Simulation summary

When PbCdSn2Te4 (I4/mmm) is calculated with DFT (PBEsol), the mean atomic volume is 30.6 Å³ per atom.
We ran r2SCAN+rVV10 on ordered Sn0.25Ge0.75Se0.75Te0.25 (Pm) and found that its directionally averaged hole effective mass (harmonic mean) is 0.384 m0.
When BaCuTeF (P4/nmm) is calculated with DFT (PBEsol) (remark: doubtful), the static k value is 14.2.
Measurements on IrO2 (P42/mnm) at ambient pressure find a volume of 10.68 Å³/atom (diffraction). We ran DFT (PBEsol) on IrO2 (Pa-3) (at 5 GPa) and found that its mean atomic volume is 9.5 Å³ per atom.
We ran HISS on Fe4Pt3Co (C2/m) and found that its theoretical band gap is 0.00 eV.
When ordered AgAlS1.5Te0.5 (C2) is calculated with MS-PBEl, the electron effective mass m* is 0.22 m0.
When rhombohedral As (-2% [1-100] uniaxial strain) is calculated with r2SCAN+D3(BJ), the strain energy Es is 1.737 meV/atom and the uniaxial stress (tension positive) is -1.712 GPa.
When WPd2NiGe2 (P-4m2) (at 12 GPa) is calculated with MGGAC, the electronic density of states near the Fermi level (within about 0.2 eV) is 0.938 states/eV per atom.
When In4Ga2Se5S (P3m1) (at p = 6 GPa) is calculated with GLLB-SC, the theoretical band gap is 1.25 eV.
We ran DFT (PBEsol) on MnAu5 (Cmmm) and found that its longitudinal wave velocity of the polycrystalline aggregate is 3.424 km s⁻¹, its vt (polycrystal) is 1.327 km s⁻¹ and its Debye temperature (elastic) is 175.7 K.
When Zr3Co2Ga3 (P-62m) ([1-100]–[0001] shear strain: +2.25%) is calculated with DFT (r2SCAN), the electronic density of states near the Fermi level (within about 0.2 eV) is 0.522 states/eV per atom, the strain energy Es is 2.419 meV/atom and the τ is 2.059 GPa.
When Zr6GaN (R-3) (using the Ti6GaN cell parameters) is calculated with DFT (PBEsol), the theoretical band gap is 0.00 eV.
We ran DFT (PBEsol) on Fe5Pt4Co (P4/mmm) and found that its frequency of the lowest Γ-point optical mode (negative values denote imaginary frequencies) is 48.02 cm^-1.
We ran HSE12s on Nb3MoAl2C2 (P3m1) and found that its bulk modulus B0 is 199 GPa.
We ran vdW-DF3-opt1 on Zr4VGe3 (I4/mcm) and found that its mean atomic volume is 17.8 Å³ per atom.
We ran HSE06+D3 on C3H5N9 (P-1) (ε_biax = -2% in the (001) plane) and found that its cell parameter a is 4.790 Å, its b is 5.762 Å, its unit-cell edge length c is 12.36 Å, its ρ_calc is 1.694 g/cm³, its mean nearest-neighbour (NN) spacing is 1.186 Å and its smallest first-neighbour distance of nitrogen is 1.018 Å.
We ran DFT (r2SCAN) on ordered In0.25Sc0.75N (Imm2) (using the GaSc3N4 cell parameters) and found that its electron effective mass m* is 0.61 m0.
We ran hybrid DFT (HSE06) on Sr2RhPt3Si4 (P-4m2) and found that its theoretical band gap is 0.00 eV.
When unstrained Pt (Fm-3m) is measured, the volume is 15.08 Å³/atom (diffraction). We ran MEAM (force field) on Pt (R-3m) (+2% biaxial strain in the (0001) plane) and found that its mean atomic volume is 15.3 Å³ per atom.
We ran DFT (r2SCAN) on Nb3Ru (Pm-3n) (+0.5% uniaxial strain along [111]) and found that its cell parameter a is 5.144 Å, its ρ_calc is 9.270 g/cm³, its mean nearest-neighbour (NN) spacing is 2.646 Å, its smallest first-neighbour distance of niobium is 2.572 Å, its maximum first-shell Nb–neighbour separation r_max is 3.160 Å and its mean ε_trans is -0.187 %.
When LiPtPd2 (P4/mmm) (using the MgPtPd2 cell parameters) is calculated with DFT (PBEsol), the electronic density of states near the Fermi level (within about 0.2 eV) is 0.866 states/eV per atom, the mean Fermi velocity ⟨vF⟩ is 3.531 10⁵ m/s, the isotropic shear modulus μ (Hill approximation) is 49.88 GPa, the polycrystalline Young's modulus (Hill) is 130.6 GPa, the c11 is 154.5 GPa and the c12 is 80.08 GPa.
We ran DFT (r2SCAN) on FeCo3Ni2 (Cmmm) and found that its heat of formation is -0.04 eV per atom.
When ordered AlP0.5As0.5 (Pmn21) (-1.2% [010] uniaxial strain) is calculated with OFR2, the electron effective mass m* is 0.34 m0.
We ran PET-MAD-S 1.6 (machine-learned potential) on LaTiNO2 (I212121) and found that its mean atomic volume is 12.3 Å³ per atom.
When ordered In0.4Ga0.2Al0.4As (I-4m2) is calculated with optB88-vdW (remark: doubtful: the gap is so narrow that the bands may be inverted), the electron effective mass m* is 0.02 m0.
When Ga2SeSTe (Cc) ([010]–[001] shear strain: +4.5%) is calculated with B1WC, the theoretical minimum direct band gap is 2.709 eV and the median optical excitation energy is 5.949 eV.
In the lab, O2 (solid) at ambient pressure shows a refractive index of 1.25 (4 K). We ran sX-LDA on O (P42/mnm) (at 4 GPa) (remark: doubtful: the result may have an error that comes from the set-up or the analysis) and found that its strong optical absorption onset E_onset at 10 μm⁻¹ is 9.449 eV, its R(589 nm) is 2.891 %, its RI at 589 nm is 1.410 and its RI at 193 nm is 1.488.
When BaMn2O8 (P-3m1) is calculated with r2SCAN+D3(BJ), the heat of formation is -1.67 eV per atom.
In the lab, ZrSi2 (Cmcm) shows a = 3.697, b = 14.74, c = 3.666 Å (powder, Debye-Scherrer X-ray diffraction, on the paper's own axes). In the lab, unstrained ZrSi2 (orthorhombic, Cmcm) shows a density of 4.88 g/cm³ (theoretical density). We ran DFT (r2SCAN) on ZrSi2 (Cmcm) (+2.25% [100] uniaxial strain) and found that its cell parameter a is 3.771 Å, its b is 14.77 Å, its unit-cell edge length c is 3.648 Å, its ρ_calc is 4.819 g/cm³, its mean nearest-neighbour (NN) spacing is 2.585 Å and its smallest first-neighbour distance of zirconium is 2.738 Å.
We ran r2SCAN+D3(BJ) on C3H20N4Se10 (Fmm2) and found that its mean atomic volume is 15.4 Å³ per atom.
When MgVCo4Ga2 (P4/mmm) is calculated with DFT (LDA), the net spin moment is 0.00 Bohr magnetons per atom.
We ran PBEsol+SOC on Ni8AgAu (P2/m) and found that its net spin moment is 0.48 Bohr magnetons per atom.